DFT results

When fcc zirconium is calculated with MACE-MPA-0 (machine-learned potential), the atomic volume is 23.3 Å3/atom. Experiment gives Zr (Im-3m) a volume of 23.72 Å³/atom (diffraction).
When Ga₂S₃ (gallium sesquisulfide) (R-3c) is calculated with DFT-PBEsol, the bulk modulus K is 95 GPa. As measured, Ga2S3 (Cc) has a bulk modulus of 47 GPa (powder, high-pressure X-ray diffraction).